Computed values

Calculations on CoFeTa10 (I4/mmm) with r²SCAN yield a magnetization M of 0.11 Bohr magnetons per atom.

With AM05+SOC, we obtain for NiCrMo2N (P4/mmm) (constrained to the Mo2CrPtN lattice) a magnetization M of 0.10 Bohr magnetons per atom.

Calculations on MnIrO4 (P2/m) (-1% biaxial strain in the (100) plane) with mBEEF (remark: doubtful) yield a magnetization M of 0.35 Bohr magnetons per atom.

With PBEsol, we obtain for Ni5Fe (P4/mmm) a magnetization M of 0.94 Bohr magnetons per atom.

With revTPSS, we obtain for InFeMn6O2 (Fm-3m) a magnetization M of 2.28 Bohr magnetons per atom.

With r²SCAN, we obtain for Ir3Fe3Cu2 (Cmmm) (-3.6% biaxial strain in the (001) plane, other dimensions held) a magnetization M of 1.28 Bohr magnetons per atom.

Calculations on CoAg6 (R-3) with PBEsol+SOC yield a magnetization M of 0.25 Bohr magnetons per atom.

Calculations on V2SnHf2Te10 (P-3m1) with rVV10 yield a magnetization M of 0.18 Bohr magnetons per atom.

Calculations on Au3Cr (Pm-3m) (UUD spin structure) with MS0 yield a magnetization M of 0.37 Bohr magnetons per atom.

Calculations on GaCu2Mn (F-43m) with LDA yield a magnetization M of 0.75 Bohr magnetons per atom.

With PBEsol, we obtain for SnCo2Mn (Fm-3m) ((111)-plane biaxial strain: +1.5%, cell clamped out of plane) a magnetization M of 1.26 Bohr magnetons per atom. Experimentally, unstrained SnCo2Mn (Fm-3m) has a saturation moment per atom of 1.27 μB (saturation magnetisation).

Calculations on Ni3Fe8Mn (Pmmm) (under 7.5 GPa pressure) with r²SCAN yield a magnetization M of 2.33 Bohr magnetons per atom.

Calculations on Cr2Ca2O5 (P4/mmm) with r²SCAN (remark: not the ground state) yield a magnetization M of 0.67 Bohr magnetons per atom.

Calculations on VMoPd10 (C2/m) with PBEsol yield a magnetization M of 0.05 Bohr magnetons per atom.

Calculations on Ni2Pt2Co3Pd3 (P4mm) with TM yield a magnetization M of 0.89 Bohr magnetons per atom.

Calculations on Fe5Al3 (Cmmm) (-0.75% uniaxial strain along [001]) with HSE06 (remark: doubtful: the cells may be in different spin or electronic states, so their differences needn't come from the stated change) yield a magnetization M of 1.50 Bohr magnetons per atom.

With r2SCAN+rVV10, we obtain for Cr2Nb2CN2 (Imm2) a magnetization M of 0.57 Bohr magnetons per atom.

Calculations on InPtMnTi (F-43m) (constrained to the TiMnPtAl lattice) with WC yield a magnetization M of 0.00 Bohr magnetons per atom.

With PBEsol, we obtain for MnRb2Br4 (I4/mmm) (remark: not the ground state) a magnetization M of 0.71 Bohr magnetons per atom.

With PBEsol, we obtain for NbNi5Pd3 (Imm2) a magnetization M of 0.07 Bohr magnetons per atom.

With PBEsol+SOC, we obtain for InFe5Mn2 (I4/mmm) a magnetization M of 1.46 Bohr magnetons per atom.

With MS-B86bl, we obtain for FeBa4 (Pm-3m) a magnetization M of 0.42 Bohr magnetons per atom.

Calculations on InPd6Mn (I4mm) with PBEsol yield a magnetization M of 0.57 Bohr magnetons per atom.

Calculations on Mn2GeSe4 (I-42m) (-0.8% uniaxial deformation along [001]) with HSE12s yield a magnetization M of 0.00 Bohr magnetons per atom.